Calculated properties

Task: estimate the DFT (r2SCAN) result for rhombohedral Ga3AlAs4 (R3m, rhombohedral).
Answer: length of lattice vector a 4.009 Å and unit-cell edge length c 78.55 Å

Task: estimate the DFT (PBEsol) result for the tetragonal SrMg2Ag4 (100) surface (I4/mmm, tetragonal) (3.6 Å thick film).
Answer: E_surf 1.0 J/m^2

Task: estimate the DFT (PBEsol) result for In5GaAl3As9 (P1) (far pair).
Answer: pair association energy (negative favors association) -0.020 eV

Q: What does DFT (r2SCAN) give for the (11-20) surface of corundum-type In2O3 (R-3c) (8.3 Å film)?
A: The electron affinity is 5.7 eV.
In the lab, In2O3 (Ia-3) shows an electron affinity of 4.5 eV.

Task: estimate the r2SCAN+D3(BJ) result for monoclinic Bi4Se7S (Cm, monoclinic).
Answer: directional harmonic mean hole mass ⟨1/mh*⟩⁻¹ 0.258 m_e and E_mix (ref. BiSe2 and BiS2, both C2/m) 2.609 meV atom⁻¹

Q: What does hybrid DFT (HSE06) give for NaLiCuAs (Ama2)?
A: The calculated band gap Eg is 1.0 eV.

Task: estimate the GW (G0W0@r2SCAN) result for triclinic W2CrTeO12 (P1, triclinic).
Answer: calculated widest band gap in the vicinity of the Fermi level 3.715 eV and calculated energy of the lowest unoccupied state relative to the highest occupied state 3.715 eV

Task: estimate the hybrid DFT (HSE06) result for the point defect Vac_H (q = 0) in orthorhombic CsNa2H2F (Immm, orthorhombic) (30-atom supercell, elemental reference states) (remark: doubtful: it includes the strain energy of another functional's geometry).
Answer: formation enthalpy 1.1 eV

Q: What does MS0 give for tetragonal Mg3IrAu2 (P4/mmm, tetragonal) (remark: doubtful: it includes the strain energy of another functional's geometry)?
A: The ΔEf is -0.5 eV per atom.

Task: estimate the hybrid DFT (HSE06) result for orthorhombic CsKSiF2Br2Cl2 (F222, orthorhombic).
Answer: average distance from K to its 12 nearest neighbors 3.631 Å

Q: What does DFT (r2SCAN) give for the orthorhombic Mn2HfWO8 (010) surface (Cmmm, orthorhombic) (3.5 Å thick film) (remark: not the ground state)?
A: The ionization potential is 7.4 eV.

Task: estimate the HISS result for the (010) surface of Pd3Au4Cu (C2/m) (8.0 Å film).
Answer: DOS within ~0.2 eV of EF 0.174 states/eV per atom

Q: What does DFT (PBEsol) give for Cs2SrZn2Se4 (C2/m)?
A: The calculated band gap Eg is 1.8 eV.

Q: What does BLYP give for the tetragonal TiW4 (101) surface (I4/m, tetragonal) (8.6 Å thick film)?
A: The work function Φ is 3.7 eV.

Q: What does mBEEF give for the point defect Cu_Fe (q = 0) in tetragonal FePtPdCu (I-4m2, tetragonal) (32-atom supercell, elemental reference states) (remark: doubtful: it includes the strain energy of another functional's geometry)?
A: The formation enthalpy is 0.6 eV.

Q: What does r2SCAN+rVV10 give for an isolated sheet of hexagonal platinum ditelluride (P6_3mc, hexagonal) (1-layer slab) (remark: doubtful: it includes the strain energy of another functional's geometry)?
A: The ΔEf is -0.3 eV per atom.

Task: estimate the DFT (PBEsol) result for ilmenite-type LN (R-3, rhombohedral).
Answer: length of lattice vector a 5.193 Å and unit-cell edge length c 14.16 Å
As measured, it has a = 5.212, c = 14.356 Å (diffraction).

Task: estimate the HISS result for monoclinic Bi5SbSe2Te7 (Cm, monoclinic).
Answer: calculated Eg (direct) 0.722 eV and directional harmonic mean hole mass ⟨1/mh*⟩⁻¹ 0.180 m_e

Q: What does DFT (r2SCAN) give for orthorhombic Cu2InAlSe4 (Fmm2, orthorhombic)?
A: The conduction-band effective mass is 0.09 m_e.

Task: estimate the rev-vdW-DF2 result for trigonal ZrSnS3Se (P3m1, trigonal).
Answer: calculated widest band gap in the vicinity of the Fermi level 0.415 eV and calculated energy of the lowest unoccupied state relative to the highest occupied state 0.415 eV

Task: estimate the DFT-LDA result for the point defect Zn_Mo (site 1 of 2) in hexagonal molybdenum mononitride (P6_3/mmc, hexagonal) (with 25% zinc).
Answer: DOS within ~0.4 eV of EF 0.246 states/eV per atom

Q: What does vdW-DF-C09 give for a neutral Pd vacancy (6-fold site) in Pd7ZnAs2Te2 (I4/mmm) (24-atom cell)?
A: The DOS within ~0.4 eV of EF is 0.491 states/eV per atom.

Q: What does hybrid DFT (HSE06) give for Zr2C (P-3m1)?
A: The DOS within ~0.4 eV of EF is 0.535 states/eV per atom.

Task: estimate the HISS result for the hexagonal SrHOI (11-20) surface (P6_3mc, hexagonal) (6.3 Å thick film).
Answer: ionization potential 6.8 eV